{"compound": "Ba6Gd2O18Te3", "space_group": "Immm", "method": "r²SCAN", "bulk modulus [GPa]": 111}
{"compound": "BiKO6Ti2", "space_group": "I4mm", "method": "r²SCAN", "bulk modulus [GPa]": 66}
{"compound": "GaLi2Na", "space_group": "Fm-3m", "method": "r²SCAN", "bulk modulus [GPa]": 24}
{"compound": "AuBCaPt2", "space_group": "P4/nmm", "method": "r²SCAN", "bulk modulus [GPa]": 154}
{"compound": "GaInMgO8Zn4", "space_group": "R3m", "method": "r²SCAN", "bulk modulus [GPa]": 158}
{"compound": "La2O5V", "space_group": "Pnma", "method": "r²SCAN+U", "bulk modulus [GPa]": 117}
{"compound": "CdInPSe", "space_group": "R3m", "method": "r²SCAN", "bulk modulus [GPa]": 59}
{"compound": "Cu3Li3Mg15Ni16O38Ta", "space_group": "R3", "method": "r²SCAN+U", "bulk modulus [GPa]": 177}
{"compound": "GaI6K3", "space_group": "Cmc21", "method": "r²SCAN", "bulk modulus [GPa]": 5}
{"compound": "hexagonal tungsten bronze-type aluminium trifluoride", "method": "r²SCAN", "bulk modulus [GPa]": 50, "lab value": "AlF3 (R-3c): bulk modulus 53.06 GPa (powder, 295 K, diamond-anvil X-ray diffraction)"}
{"compound": "PtBeSi", "space_group": "Pnma", "method": "r²SCAN", "bulk modulus [GPa]": 166}
{"compound": "Cu3GaZn2", "space_group": "P4/mmm", "method": "r²SCAN", "bulk modulus [GPa]": 131}
{"compound": "LuNiSi3", "space_group": "Cmmm", "method": "r²SCAN", "bulk modulus [GPa]": 133}
{"compound": "CMoNNb", "space_group": "Pmm2", "method": "r²SCAN", "bulk modulus [GPa]": 345}
{"compound": "LiGaTiGeO6", "space_group": "Cm", "method": "r²SCAN", "bulk modulus [GPa]": 164}
{"compound": "Na2Sn2S3", "space_group": "Cm", "method": "r²SCAN+rVV10", "bulk modulus [GPa]": 25}